| formula | symmetry | case | theory | remark | result | experiment |
|---|---|---|---|---|---|---|
| ceria (cerium(IV) oxide) | - | -1% strain applied along the [111] axis | SevenNet-0 (machine-learned potential) | - | energy relative to the unstrained structure 0.520 meV atom⁻¹; σ_uniaxial (tensile > 0) -1.220 GPa | - |
| AlB2-type scandium diboride | P6/mmm, #191 | sheared by +1.5% between the [11-20] and [0001] axes | r²SCAN | - | λ 0.320; average distance an electron travels between collisions at 300 K 13.42 nm | - |
| 6H-carborundum | - | +2.4% equibiaxial strain in (11-20), other strain components zero | MEAM (force field) | - | energy relative to the unstrained structure 19.85 meV atom⁻¹; average of the two in-plane principal stresses (tension taken as positive) 12.20 GPa | - |
| rock-salt NaCl | - | biaxial ε_∥ = -1.5%, (001) plane | r²SCAN | - | lowest zone-centre optic mode frequency (negative when imaginary) 169.2 cm^-1 | - |
| TaN | P63/mmc | - | PET-OMat-S (machine-learned potential) | without LO-TO splitting | ω_max(Γ) 625 cm^-1 | - |
| magnesium monoxide (MgO) | Fm-3m, #225 | - | PBEsol+D3 | - | volume 9.2 Å³ per atom | volume = 9.35 Å³/atom (300 K, diffraction) |
| monteponite (cadmium monoxide) | - | external pressure of 4 GPa | GGA-PBEsol | - | volume 12.7 Å³ per atom | CdO (Fm-3m) at ambient pressure: volume = 12.94 Å³/atom (diffraction) |
| CHfNTi | P4/mmm, #123 | - | SevenNet-0 (machine-learned potential) | - | stiffness matrix element C44 107.3 GPa; ν_H 0.273; longitudinal wave velocity of the polycrystalline aggregate 7.009 km/s; polycrystalline shear wave velocity 3.917 km/s; Debye temperature from elastic constants 582.1 K | CHfNTi (alloy, Fm-3m): Poisson's ratio = 0.21 (sound velocity) |
| cubic aluminum monophosphide | - | biaxial ε_∥ = +1.2%, (001) plane | PBEsol+D3(BJ) | - | energy relative to the unstrained structure 2.154 meV atom⁻¹; average of the two in-plane principal stresses (tension taken as positive) 1.451 GPa | - |
| rock-salt BaS | Fm-3m | - | PBE0@PBE | - | computed minimum direct band gap 3.877 eV | smallest direct gap = 3.94 eV (NaCl structure, 2 K, at X) |
| zinc-blende cadmium(II) selenide | F-43m, #216 | - | revTPSS | - | volume 29.1 Å³ per atom | CdSe (P63mc): volume = 28.05 Å³/atom (diffraction) |
| Al₄AsSb₃ | P-43m, #215 | - | GGA-PBEsol | - | hardness (Vickers, empirical estimate) 4.667 GPa; longitudinal wave velocity of the polycrystalline aggregate 4.900 km/s; polycrystalline shear wave velocity 2.740 km/s; Debye temperature from elastic constants 300.4 K | - |
| AlN₂Sc | P4/nmm, #129 | - | CHGNet 0.3.0 (machine-learned potential) | - | volume 10.2 Å³ per atom | - |
| L12 LaPd₃ | Pm-3m, #221 | biaxial ε_∥ = -1.2%, (001) plane | PET-OMAD-S (machine-learned potential) | - | volume 17.4 Å³ per atom | unstrained LaPd3 (Pm-3m): volume = 18.85 Å³/atom (diffraction) |
| CNZr₂ | P4/mmm, #123 | - | GGA-PBEsol | - | Debye temperature from elastic constants 726.6 K | - |
| AlB₂N₃ | Cmc2₁, #36 | - | r²SCAN+D3(BJ) | - | computed band gap E_g 5.51 eV | - |
| α-aluminium | - | - | GGA-PBEsol | - | mass density 2.768 g/cm^3; mean nearest-neighbour distance 2.839 Å; cell parameter a 4.016 Å; average Al-site bond length (12 nearest neighbors) 2.839 Å | density = 2.702 g/cm³ (cubic), a = 4.04 Å (fcc, 298 K) |
| BiLa₂ | I4/mmm, #139 | - | PET-OMAD-S (machine-learned potential) | - | bulk modulus 46 GPa | - |
| α-Ta2C | P-3m1 | at 3 GPa | GGA-PBEsol | - | ρ_ab (phonon-limited, 300 K) 15.31 uOhm cm; c-axis resistivity due to electron-phonon scattering at 300 K 12.48 uOhm cm; λ 0.177; average distance an electron travels between collisions at 300 K 18.34 nm | Ta2C (P-3m1) at ambient pressure: resistivity = 49 μΩ cm (293 K) |
| Al₃BN₂P₂ | P-4m2, #115 | +0.8% strain applied along the [001] axis | r²SCAN | - | energy relative to the unstrained structure 0.358 meV atom⁻¹; σ_uniaxial (tensile > 0) 1.268 GPa | - |
| S₂TlY | R-3m, #166 | - | PET-OMAD-S (machine-learned potential) | - | G_VRH 27.66 GPa; VRH Young's modulus 70.08 GPa; stiffness matrix element C11 88.50 GPa; stiffness matrix element C12 26.66 GPa; stiffness matrix element C13 32.96 GPa; stiffness matrix element C33 88.67 GPa | - |
| GeC | R-3m | +1.2% uniaxial strain along [0001] | GGA-PBEsol | - | cell parameter a 3.217 Å; lattice parameter c 16.56 Å; mass density 5.682 g/cm^3; mean nearest-neighbour distance 1.782 Å; shortest center-to-vertex distance in the Ge coordination polyhedron 1.997 Å; longest Ge–neighbour distance in the first coordination sphere 1.997 Å | - |
| Ge₂LaSi₂ | P-3m1, #164 | - | PBE+D3(BJ) | - | electronic density of states near the Fermi level (within about 0.2 eV) 0.542 states/eV per atom | - |
| GeHf₂ | I4/mcm, #140 | biaxial ε_∥ = -1.2%, (001) plane | r²SCAN | - | computed band gap E_g 0.00 eV | unstrained GeHf2 (I4/mcm): band gap = 0 eV (metallic, no gap) |
| Cd₂SeTe | P-4m2, #115 | - | GGA-PBEsol | - | G_VRH 14.53 GPa; VRH Young's modulus 39.47 GPa; stiffness matrix element C11 71.21 GPa; stiffness matrix element C12 28.62 GPa; stiffness matrix element C13 40.48 GPa | - |
| Ta2RhAl5 | P4/mmm | - | PET-OMat-S (machine-learned potential) | - | G_VRH 63.46 GPa; VRH Young's modulus 165.6 GPa; stiffness matrix element C11 207.2 GPa; stiffness matrix element C12 138.9 GPa; stiffness matrix element C13 96.89 GPa; stiffness matrix element C33 199.1 GPa | - |
| rhombohedral elemental bismuth | R-3m, #166 | external pressure of 1 GPa | GGA-PBE | doubtful | electronic density of states near the Fermi level (within about 0.2 eV) 0.068 states/eV per atom | - |
| TiAl3-type Ga₃Nb | - | - | r²SCAN | doubtful | product of resistivity and electron mean free path along the c direction 41.58 10⁻¹⁶ Ω m² | - |
| AlB2-type yttrium diboride | - | ε = +2% along [11-20], all other strain components zero | r²SCAN | - | lowest zone-centre optic mode frequency (negative when imaginary) 346.1 cm^-1; λ 0.426; average distance an electron travels between collisions at 300 K 9.135 nm | - |
| rock-salt BaSe | Fm-3m | +2% biaxial strain in the (001) plane | SCAN | - | computed minimum direct band gap 2.566 eV | unstrained BaSe (NaCl structure, Fm-3m): smallest direct gap = 3.66 eV (2 K, at X) |
| barium monosilicide (BaSi) | Cmcm, #63 | - | GGA-PBEsol | - | cell parameter a 4.950 Å; length of lattice vector b 11.89 Å; lattice parameter c 4.081 Å; mass density 4.573 g/cm^3; mean nearest-neighbour distance 2.910 Å | a = 5.028, b = 11.929, c = 4.131 Å (diffraction, on the paper's own axes), density = 4.433 g/cm³ (X-ray) |
| AuGeLa | P6₃mc, #186 | external pressure of 2 GPa | r²SCAN | - | cell parameter a 4.471 Å; lattice parameter c 8.098 Å; mass density 9.679 g/cm^3; mean nearest-neighbour distance 2.787 Å; shortest center-to-vertex distance in the Ge coordination polyhedron 2.597 Å; longest Ge–neighbour distance in the first coordination sphere 2.597 Å | AuGeLa (P63mc) at ambient pressure: a = 4.462, c = 8.161 Å (diffraction) |